Compound; Space group; System; expt.; Functional; Remark; Result
Ga₆P₅As; P3m1; -; -; PBE+D3(BJ); -; computed band gap Eg 1.4 eV
AlTa₃C₂ MAX phase; -; -; -; DFT-PBEsol; -; E_f -0.6 eV per atom
Pt₄Ru; I4/mmm; -0.75% biaxial strain in the (001) plane; -; DFT-PBE; -; εzz (z normal to the (001) plane) 0.853 %
MoSeTe; -; sheet; -; DFT-HSE06; doubtful; ionization energy 5.1 eV
PtNbS₄; -; nanosheet, +4.8% biaxial strain in its plane; -; vdW-DF-C09; doubtful: the average over energy may be far from the value at the Fermi level itself, and can even change the other way; density of states within about 0.2 eV of the Fermi energy 0.565 states/eV per atom
WTaSe₄; -; nanosheet, +2% uniaxial strain in its plane, at right angles to a shortest lattice vector; -; PW91; -; vacuum work function 5.3 eV
SnHfSr₂O₆; C2/m; -; -; DFT-PBE; -; computed band gap Eg 4.2 eV
WGeSi; Ibam; -; -; DFT-PBEsol; -; V/N 14 A^3/atom
ZrHfSi₂O₈; I4̄m2; -1.5% biaxial strain in the (001) plane; -; DFT-PBEsol; -; computed band gap Eg 4.9 eV
In₃Cu₇; C2; -2% uniaxial strain along [010]; -; DFT-PBE; doubtful; uniaxial stress (tension positive) -1.893 GPa
zinc-blende aluminum arsenide; -; +1.6% biaxial strain in the (110) plane; unstrained AlAs (F-43m): volume = 22.67 Å³/atom (diffraction); DFT-PBE; -; V/N 24 A^3/atom
SiC (silicon carbide); Pmma; -; -; DFT-PBE; -; "density of states within about 0.2 eV of the Fermi energy 0.215 states/eV per atom; average Fermi velocity 7.716 10⁵ m/s"
ZrSe₂ (zirconium diselenide); Fm3̄m; -; ZrSe2 (P-3m1): band gap = 1.2 eV; revTPSS; -; computed band gap Eg 0.0 eV
Al₂PSb; R3m; at 2 GPa; -; DFT-PBEsol; -; computed Eg (direct) 0.431 eV
ZrW2MoN4; P2/m; +0.8% uniaxial strain along [100]; -; DFT-PBEsol; -; "distance from zirconium to the furthest atom in its first coordination sphere 2.257 Å; average Poisson strain -0.221 %"
NiPt₂CoSi₂; R3m; at 10 GPa; -; SevenNet-0 (machine-learned potential); doubtful: it relaxed to a cell whose proportions differ from the given one's by over 8%; V/N 13 A^3/atom
Zn₂SSe; P4̄m2; -0.75% biaxial strain in the (110) plane; -; Stillinger-Weber (force field); -; "elastic strain energy 0.947 meV per atom; mean in-plane stress (negative in compression) -0.944 GPa"
Ru₂CaSrO₆; I4̄2m; -1.2% biaxial strain in the (001) plane; -; DFT-PBE; -; εzz (z normal to the (001) plane) 0.917 %
Ga₃Ni₁₂V; P4/mmm; -; -; DFT-PBE; -; V/N 11 A^3/atom
V₂TiHfO₈; P2; -; -; MACE-MPA-0 (machine-learned potential); without LO-TO splitting; highest Γ-point phonon frequency 750 cm⁻¹
orthorhombic barium chloride; Pnma; -; -; DFT-PBE; -; computed Eg (direct) 5.317 eV
gamma-lithium aluminum oxide; -; -0.8% biaxial strain in the (001) plane; -; DFT-PBEsol; -; εzz (z normal to the (001) plane) 0.684 %
PdCo; R3̄m; -; -; PW91; -; V/N 13 A^3/atom
Cd₂PI; P3m1; -1.6% biaxial strain in the (0001) plane; -; DFT-HSE06; -; computed Eg (direct) 0.669 eV
Ni₂Pt₂SiGe₃; Pm; +1.5% biaxial strain in the (001) plane; -; DFT-PBEsol; -; "distance from germanium to the furthest atom in its first coordination sphere 2.825 Å; εzz (z normal to the (001) plane) -1.709 %"
SnZnO₂; -; nanosheet; -; PBE+D3; -; mean 2D Young's modulus 28.81 N/m
LiMnO₂ (lithium manganese(III) oxide); R3m; -; -; DFT-PBEsol; not the ground state; magnetization M 1.0 μ_B/atom
AlCuAg; C2/m; +3% biaxial strain in the (001) plane; -; DFT-PBEsol; doubtful; elastic strain energy 1.726 meV per atom
CdSnO₃ (cadmium metastannate); R32; +1.6% biaxial strain in the (11-20) plane; -; DFT-PBEsol; -; "elastic strain energy 3.687 meV per atom; mean in-plane stress (negative in compression) 2.918 GPa"
Sc₃BiSe₃Te₃; -; nanosheet; -; DFT-r2SCAN; -; computed band gap Eg 1.4 eV
Sb; Pm-3m; -; volume = 31.55 Å³/atom (diffraction); CHGNet 0.3.0 (machine-learned potential); -; V/N 30 A^3/atom
beta-cesium chloride; -; -; volume = 43.24 Å³/atom (diffraction); DFT-PBE; -; V/N 44 A^3/atom